First-principles data

| crystal | space group | case | lab value | method | remark | mean atomic volume [Å3/atom] |
|---|---|---|---|---|---|---|
| Cd4S2SeTe | Cm | -3% biaxial strain in the (001) plane | - | Stillinger-Weber (force field) | - | 26.6 |
| trigonal TiAsCl | P3m1 | +1% biaxial strain in the (0001) plane | - | DFT (LDA) | - | 19.8 |
| rhombohedral NaBiO3 | R3c | - | NaBiO3 (R-3): volume 14.31 Å³/atom (diffraction) | MACE-MPA-0+D3(BJ) (machine-learned potential) | - | 13.4 |
| trigonal ordered CdS0.5Se0.5 | P3m1 | - | - | DFT-PBEsol | - | 26.5 |
| trigonal CoAuZn3 | P3m1 | - | - | MACE-MPA-0 (machine-learned potential) | - | 15.8 |
| rhombohedral ordered CuS0.6Se0.4 | R3m | - | - | MACE-MPA-0 (machine-learned potential) | - | 19.2 |
| tetragonal NaBiS2 | P4/mmm | - | - | vdW-DF-cx | - | 23.3 |
| orthorhombic ordered Cd0.5Zn0.5S0.5Se0.5 | Pmm2 | - | - | DFT-PBEsol | - | 23.4 |
| trigonal ordered Ga0.5Al0.5P | P3m1 | - | - | PBE+D3 | - | 20.5 |
| orthorhombic Cu6AlGe | Pmm2 | - | - | vdW-DF-cx | - | 12.3 |
| rhombohedral ordered PbZr0.5Hf0.5O3 | R3m | +1.6% uniaxial strain along [0001] | - | DFT-PBE | - | 15.0 |
| tetragonal ordered MnCd0.5Zn0.5O2 | P4/mmm | - | - | SevenNet-l3i5 (machine-learned potential) | not the ground state | 11.8 |
| tetragonal BiOI | - | -0.8% biaxial strain in the (001) plane | unstrained BiOI (P4/nmm): volume 24.16 Å³/atom (diffraction) | r2SCAN+D3(BJ) | - | 24.3 |
| rhombohedral InAl5N6 | R3 | - | - | DFT-PBEsol | - | 11.3 |
| hexagonal MnSe | P63/mmc | - | MnSe (P63mc): volume 24.70 Å³/atom (diffraction) | MACE-MPA-0 (machine-learned potential) | - | 20.1 |
| 10H-ZnS | - | +1% biaxial strain in the (10-10) plane | unstrained ZnS (10-layer polytype, P63mc): volume 19.76 Å³/atom (diffraction) | SevenNet-0 (machine-learned potential) | - | 20.5 |